First-principles data

Compound	Symmetry	Case	Functional	Remark	Result	measured
KLiMoN₂	P4̄m2	-	PET-OMat-S (machine-learned potential)	-	heat of formation -0.4 eV per atom	-
Al₂As₅In₄Sb	Cm	-	GGA-PBEsol	-	V/N 27 A^3/atom	-
As₆Nb₅	P6₃/mcm	-	GGA-PBEsol	-	V/N 18 A^3/atom	-
Al₃As₂In₃Sb₄	P3m1	-	PET-MAD-S 1.6 (machine-learned potential)	-	Voigt–Reuss–Hill shear modulus 24.56 GPa; isotropic Young's modulus in the Voigt–Reuss–Hill (VRH) scheme 63.36 GPa; second-order elastic constant C11 87.63 GPa; second-order elastic constant C12 33.64 GPa; second-order elastic constant C13 28.49 GPa; second-order elastic constant C33 96.04 GPa	-
GePdPt₅Si₅	Pmm2	-	WC	doubtful: it includes the strain energy of another functional's geometry	heat of formation -0.6 eV per atom	-
CNTi₂	P4/mmm	+2% [100] uniaxial strain	GGA-PBEsol	-	V/N 10 A^3/atom	-
C₃InV₄	P6₃/mmc	+3% biaxial strain parallel to (0001)	PW91	-	density of states within about 0.4 eV of the Fermi energy 0.623 states/eV per atom	-
CoNiPt₂	Pmmm	-	AM05	-	density of states within about 0.2 eV of the Fermi energy 1.185 states/eV per atom; mean magnitude of the group velocity on the Fermi surface 3.127 10⁵ m/s; spin polarisation near the Fermi level -45.73 %; highest spin moment of any atom 1.847 μ_B	-
ZrMoMn2Ru4	R-3m	-1.5% biaxial strain in the (0001) plane	GGA-PBEsol	-	magnetic moment per atom 1.0 μ_B/atom	-
Cu₂La	P6/mmm	-1.5% biaxial strain parallel to (112̄0)	PET-OMat-S (machine-learned potential)	-	V/N 20 A^3/atom	unstrained Cu2La (P6/mmm): volume 20.81 Å³/atom (diffraction)
Ni3S4	Fd-3m	-	r²SCAN	-	V/N 15 A^3/atom	volume 15.10 Å³/atom (diffraction)
SSeSn	-	nanosheet	r²SCAN	-	ionization potential 6.5 eV	-
ordered Sn₀.₅Si₀.₅O₂	C2	+2.4% biaxial strain parallel to (010)	PBE+D3(BJ)	-	theoretical minimum vertical band gap 2.157 eV	-
MoS₆W₂	-	nanosheet, uniaxial strain ε_xx = +1.2%, x ∥ shortest lattice vector	GGA-PBEsol	doubtful	hole eff. mass (directional harmonic avg.) 0.454 m_0	-
Al3Se2S	Cm	-	PBE+D3(BJ)	-	hole eff. mass (directional harmonic avg.) 0.491 m_0	-
GeBi4Te7	P-3m1	-0.75% uniaxial strain along [1-100]	GFN1-xTB (tight binding)	-	lowest zone-center optical phonon frequency (negative if imaginary) -151.5 cm-1	-